DFT results

At the DFT (r2SCAN) level, Ag₃Zr₄ [I4/mmm, tetragonal] shows a density of states within about 0.2 eV of the Fermi level of 0.542 states/eV per atom.

According to DFT (r2SCAN), the Al₂CuNi(112̄0) surface [R3m, rhombohedral] (film 8.2 angstroms in thickness) has a work function of 4.30 eV.

At the SG4 level, a neutral silver vacancy (V_Ag) in Zn₄Ag [C2/m, monoclinic] (supercell of 30 atoms) shows a density of states within about 0.4 eV of the Fermi level of 0.284 states/eV per atom.

At the hybrid DFT (HSE06) level, a neutral Cu-on-Al antisite in CuInAl4O8 [F-43m] (56-atom cell, from the pure elements) (remark: doubtful: it includes the strain energy of another functional's geometry) shows a formation energy of 5.99 eV.

At the DFT (PBEsol) level, V substituting for Mg in karrooite (MgTi2O5) [Cmcm] (1 in 6) shows a substitution energy of 1.89 eV.

At the hybrid DFT (HSE06) level, a silicon dopant on a gallium site (Si_Ga) in GaCu₂AgS₄ [I4̄2m, tetragonal] (1 out of 4) shows a density of states within about 0.4 eV of the Fermi level of 0.506 states/eV per atom.

According to DFT (PBEsol), InAlP2 [Cm] has a mean electronic relative permittivity of 9.533 and a long-wavelength refractive index (mean over directions) of 3.088. As measured, InAlP2 (alloy, F-43m) has a refractive index of 2.9251 (film, at 1735.21 nm, spectroscopic ellipsometry at 1.735 µm).

According to DFT (r2SCAN), a tantalum dopant on a molybdenum site (Ta_Mo) in AlMoSr₂O₆ [Fm3̄m, cubic] (1 out of 4) has a lattice constant a of 7.752 Å, a mean distance from the doped site to its 6 nearest neighbours of 1.981 Å and a change in volume per atom of 0.670 %.

At the hybrid DFT (HSE06) level, Sr4CaS5 [I4/mmm] shows a volume of 26.7 Å³ per atom.

At the hybrid DFT (HSE06) level, Ge substituting for Si (9-fold site) in MgRh6Si4 [P-6m2] (1 in 12) shows a density of states within about 0.4 eV of the Fermi level of 0.268 states/eV per atom.

According to DFT (r2SCAN), a cadmium dopant on a magnesium site (Cd_Mg) in Al₇Mg₂Ba₃ [C2/m, monoclinic] (1 out of 6) has a lattice constant a of 10.39 Å, a lattice constant b of 5.996 Å, a lattice constant c of 10.15 Å, a mean distance from the doped site to its 6 nearest neighbours of 2.927 Å and a change in volume per atom of -0.164 %.

At the DFT (r2SCAN) level, the TaGe(001) surface [P2₁3, cubic] (film 12.7 angstroms in thickness) shows a calculated band gap of 0.00 eV.